Computed values

PBE+U gives huntite-type YFe$_{3}$B$_{4}$O$_{12}$ (space group #155) a maximum local spin moment of 4.360 μB.
PET-OMat-S (machine-learned potential) predicts that PtAl (space group P4/mmm) has a volume per atom of 14.8 A^3/atom.
rev-vdW-DF2 gives CdI2-type manganese(II) iodide (remark: not the ground state; without LO-TO splitting) a highest-frequency Γ mode without LO–TO splitting of 180 1/cm.
PBE+D3(BJ) gives CdHg2Zn2S5 (space group Imm2) (-0.75% biaxial strain in the (010) plane) an orientationally averaged effective hole mass (harmonic average) of 0.241 m₀.
PW91 gives wurtzite magnesium sulfide a calculated minimum direct band gap of 3.347 eV.
GGA-PBE gives InGaPAs (space group R3m) (-0.5% biaxial strain in the (0001) plane) a (0001) out-of-plane strain of 0.245 %.
r²SCAN predicts that HfNbCN (space group #156) has a near-Fermi-level density of states (DOS, window half-width ≈ 0.2 eV) of 0.153 states/eV per atom and a mean Fermi velocity ⟨v$_{F}$⟩ of 4.829 10⁵ m/s.
optB88-vdW gives TiO2 (space group P42/nmc) (remark: doubtful) an orientationally averaged effective hole mass (harmonic average) of 1.218 m₀. In experiments on TiO2 (anatase, I41/amd), the hole mass is 0.8 m_e.
PET-MAD-S 1.6 (machine-learned potential) predicts that wurtzite InAs (space group P63mc) (+1.5% shear strain between [1-100] and [11-20]) (remark: without LO-TO splitting) has a highest-frequency Γ mode without LO–TO splitting of 210 1/cm. Experiment gives InAs (P63mc) a highest zone-centre phonon of 217.2 cm⁻¹ (nanostructure, 78 K, Raman scattering).
DFT-LDA predicts that TiNiGeSi (space group #31) (+6.75% shear deformation between [001] and [100]) has a calculated E$_{gap}$ of 0.00 eV.
HSE predicts that a 2D slab of chromium(III) chloride (CrCl$_{3}$) (strained +3% along both in-plane axes) has a maximum local spin moment of 3.007 μB.
MACE-MPA-0 (machine-learned potential) predicts that Hf$_{5}$CN$_{4}$ (space group #166) (biaxial ε$_{∥}$ = +3%, (0001) plane) has a volume per atom of 12.2 A^3/atom.
GGA-PBE predicts that AuCuO (space group #67) has a calculated E$_{gap}$ of 0.16 eV.
GFN1-xTB (tight binding) gives Ge3Si5 (space group Cm) a calculated minimum direct band gap of 0.188 eV.
GGA-PBEsol predicts that FeCoNi$_{2}$ (space group #225) has a net magnetic moment μ of 1.41 μ_B/atom.
GGA-PBEsol gives TaTiSiGe (space group #25) a near-Fermi-level density of states (DOS, window half-width ≈ 0.2 eV) of 0.476 states/eV per atom.
GGA-PBE gives BaMn$_{8}$P$_{4}$ (space group #12) a unit-cell parameter a of 14.24 Å, a b lattice parameter of 3.737 Å, a lattice constant c of 10.06 Å and a conventional unit cell angle β of 134.8 degrees.
GFN1-xTB (tight binding) gives AlGa$_{3}$P$_{4}$ (space group #215) (biaxial ε$_{∥}$ = +1.5%, (001) plane) (remark: without LO-TO splitting) a highest-frequency Γ mode without LO–TO splitting of 352 1/cm.
GGA-PBE predicts that AuTe2Cl (space group Cmcm) (at 1.5 GPa) (remark: doubtful) has a near-Fermi-level density of states (DOS, window half-width ≈ 0.2 eV) of 0.094 states/eV per atom.
GGA-PBE gives rhombohedral potassium niobate a static dielectric constant of 27.6. In experiments on KNbO3 (Amm2), the static permittivity is 700 (293 K, approximate value).
GGA-PBEsol gives CsLiTa$_{2}$O$_{6}$ (space group #225) an average electron effective mass of 0.39 m₀.
GGA-PBEsol gives Mg$_{2}$CdZnO$_{4}$ (space group #99) an orientationally averaged effective hole mass (harmonic average) of 0.655 m₀, a Voigt–Reuss–Hill shear modulus of 69.82 GPa, a modulus of elasticity (Hill average) of 182.3 GPa, an elastic modulus C$_{11}$ of 273.9 GPa and an elastic modulus C$_{12}$ of 92.34 GPa.
GGA-PBE predicts that HfSeTe (space group P3m1) (+1.5% uniaxial strain along [1-100]) has a near-Fermi-level density of states (DOS, window half-width ≈ 0.2 eV) of 0.182 states/eV per atom and a mean Fermi velocity ⟨v$_{F}$⟩ of 3.882 10⁵ m/s.
r²SCAN gives ScInN$_{2}$ (space group #12) an average electron effective mass of 0.48 m₀.
GFN1-xTB (tight binding) predicts that InGa$_{2}$P$_{3}$ (space group #119) (biaxial ε$_{∥}$ = +0.75%, (110) plane) has an energy relative to the unstrained structure of 0.862 meV/atom and a direction-averaged in-plane stress σ$_{ip}$ (positive for tension) of 0.771 GPa.
r2SCAN0 predicts that HfGeSi$_{2}$O$_{8}$ (space group #119) (lattice fixed to that of HfSnSi$_{2}$O$_{8}$) has a calculated E$_{gap}$ of 3.36 eV.
GGA-PBE gives LaFeAl$_{2}$O$_{6}$ (space group #155) (remark: not the ground state) a volume per atom of 10.4 A^3/atom.
r²SCAN gives YInAlN3 (space group Imm2) (at 8 GPa) a calculated minimum direct band gap of 2.096 eV.
r²SCAN predicts that a 2D slab of platinum diselenide (PtSe$_{2}$) (lattice fixed to that of HfSe$_{2}$) has an orientationally averaged effective hole mass (harmonic average) of 0.802 m₀.
GFN1-xTB (tight binding) predicts that indium phosphide (InP) (+2% axial strain in the [111] direction) has an energy relative to the unstrained structure of 2.872 meV/atom and a longitudinal stress in uniaxial tension (+) or compression (−) of 1.755 GPa.
GGA-PBE predicts that WMo2N3 (space group C2/m) (+2.25% shear strain between [001] and [010]) has an average nearest-neighbor distance of 2.164 Å, a shortest W–neighbor distance in the first coordination shell of 2.156 Å and a maximum first-shell bond length around tungsten of 2.199 Å.
PBE+U gives K$_{2}$Mn$_{2}$Nb$_{4}$O$_{13}$ (space group #12) a maximum local spin moment of 4.590 μB.